Compound & Space group & System & experiment & Theory & Remark & Result \\
\hline
MgCdSSe & P3m1, no. 156 & copper replacing magnesium, 1 out of 9 & - & DFT (PBEsol) & - & net magnetic moment of the simulation cell (spin only) 0.998 μ_B; maximum local spin moment 0.308 μ_B \\
NaLi5MnCl8 & Immm & - & - & MACE-MPA-0 (machine-learned potential) & - & atomic volume 19.7 Å^3/atom \\
ZrNbC$_{2}$ & R-3m, no. 166 & neutral niobium vacancy, 28-site supercell & - & r2SCAN meta-GGA & - & DOS near E$_{F}$ (about ±0.4 eV) 0.240 states/eV per atom \\
Al$_{4}$P$_{2}$AsSb & Cm, no. 8 & - & - & DFT (PBE) & - & frequency of the lowest Γ-point optical mode (negative values denote imaginary frequencies) 66.61 1/cm \\
CaZrPt6 & P4/mmm & Sc substituting for Zr, 1 in 4 & - & PET-OMAD-S (machine-learned potential) & - & energy of substitution 0.27 eV \\
Si$_{2}$GeSn & P-4m2, no. 115 & arsenic replacing tin, 1 out of 8 & - & revTPSS & - & computed energy separation between the highest filled and lowest empty states 0.000 eV \\
ScN & - & film, in (001) orientation,, roughly 11 Å in thickness, outermost Sc sites occupied by In & - & DFT (PBEsol) & - & ionisation energy 4.04 eV \\
Cd$_{3}$Zn$_{2}$S$_{3}$Se$_{2}$ & Cm, no. 8 & antimony replacing sulfur (next to 1 Cd and 3 Zn), 1 out of 9 & - & DFT (PBEsol) & - & energy of substitution 2.58 eV \\
KGdOSe(11-20) slab & R3m, no. 160 & 7.7 Å thick layer & - & DFT (PBE) & - & net spin moment 1.75 μB per atom \\
AuAg & R-3m, no. 166 & zinc replacing gold, 6.25% Zn-doped & - & DFT-LDA & - & DOS near E$_{F}$ (about ±0.4 eV) 0.286 states/eV per atom \\
SnSi$_{3}$C$_{4}$ & Cm, no. 8 & - & - & GFN1-xTB (tight binding) & - & atomic volume 12.0 Å^3/atom \\
MoWS$_{4}$ & C2/m, no. 12 & two-dimensional structure, 1 ML & - & PBE+D3(BJ) & - & cleavage energy E$_{cl}$ 0.54 J m⁻² \\
CdGeAs$_{2}$ & - & film, in (110) orientation,, ~8 Å thick, indexed on the ordered crystal's axes & - & HSEsol & - & computed band gap 1.14 eV \\
GaAlO$_{3}$(0001) slab & R-3, no. 148 & 13.4 Å thick layer & GaAlO3 (alloy, R-3c): band gap 6.45 eV (film, XPS energy-loss onset) & PBE+D4 & - & computed band gap 3.51 eV \\
LaLuY$_{2}$O$_{6}$ & Cm, no. 8 & - & - & DFT (PBEsol) & - & atomic volume 13.8 Å^3/atom \\
Al$_2$GaInO$_6$ & #146 & neutral antisite aluminum on the indium sublattice, 40-site supercell, all Δμ = 0 relative to the elemental phases & - & MACE-MPA-0 (machine-learned potential) & - & defect formation enthalpy ΔH$_{f}$ -3.36 eV \\
HfZrSe$_{2}$Te$_{2}$ & P2/m, no. 10 & two-dimensional structure, 1 ML & - & PET-OMAD-S (machine-learned potential) & doubtful: it includes the strain energy of another functional's geometry & formation enthalpy -1.06 eV per atom \\
CoPt & - & film, in (110) orientation,, roughly 11 Å in thickness, outermost Pt sites occupied by Pd & - & DFT (PBE) & - & DOS near E$_{F}$ (about ±0.2 eV) 1.277 states/eV per atom; spin polarisation near the Fermi level -72.53 %; maximum local spin moment 2.031 μ_B \\
Ca2SbCl & P3m1 & (11-20) surface, 4.6 Å film & - & HSE06@PBE & - & ionisation energy 4.49 eV \\
Ta$_{2}$C(11-20) slab & R-3m, no. 166 & 7.7 Å thick layer & bulk Ta2C (hexagonal L'3 type, P63/mmc): band gap 0 eV (a metal, no gap) & DFT (PBE) & - & computed band gap 0.00 eV \\
PbSn & Pmma, no. 51 & - & - & DFT (PBEsol) & - & atomic volume 37.9 Å^3/atom \\
HfSnS$_{4}$ & C2/m, no. 12 & two-dimensional structure, 1 ML & - & DFT (PBE) & - & computed band gap 0.26 eV \\
TiNb$_{2}$CN$_{2}$ & P-3m1, no. 164 & - & - & MACE-MPA-0 (machine-learned potential) & - & formation enthalpy -1.10 eV per atom \\
In$_{2}$NP(11-20) slab & P3m1, no. 156 & 3.9 Å thick layer & - & HSE06 hybrid DFT & - & ionisation energy 5.92 eV \\
SnPbSe2 & P4/mmm & - & - & PBE0 & doubtful: it includes the strain energy of another functional's geometry & enthalpy of mixing ΔH$_{mix}$ from the Fm-3m end members PbSe and SnSe 12.66 meV per atom \\
orthorhombic Sr2Si & Pnma & (010) surface, 7.7 Å film & - & HSEsol & - & electron affinity (EA) 2.64 eV \\
NbTiO4 & Cmmm & (100) surface, 13.4 Å film & - & DFT (PBE) & - & nearest-neighbor distance averaged over all atoms 1.920 Å; slab thickness between the outermost nuclei 12.92 Å; shortest interatomic contact 1.822 Å \\
AlBN2 & - & (11-20) film, about 8 Å thick ({110} on the underlying cubic axes) & - & PBEsol0 & - & computed lowest direct band-gap energy E$_{dir}$ 4.533 eV \\
beta′-AuZn & - & - & band gap 0 eV (CsCl type, a metal, no gap) & r²SCAN+D3(BJ) & - & computed band gap 0.00 eV \\
α-cristobalite SiO2 & P41212 & (001) surface, 8.8 Å film & bulk SiO2 (P42/mnm): optical gap 8.75 eV (single crystal, 290 K, optical absorption threshold) & PBE+D3(BJ) & - & computed lowest direct band-gap energy E$_{dir}$ 3.733 eV \\
LaMnSi2 & Cmcm & - & saturation moment per atom 0.45 μB (powder, 4.2 K, magnetisation extrapolated to infinite field) & DFT (PBEsol) & - & net spin moment 0.46 μB per atom \\
CoFe & - & film, in (110) orientation,, roughly 8 Å in thickness, outermost Fe sites occupied by Pt & - & rev-vdW-DF2 & - & DOS near E$_{F}$ (about ±0.2 eV) 1.088 states/eV per atom; spin polarisation near the Fermi level -68.41 %; maximum local spin moment 2.766 μ_B \\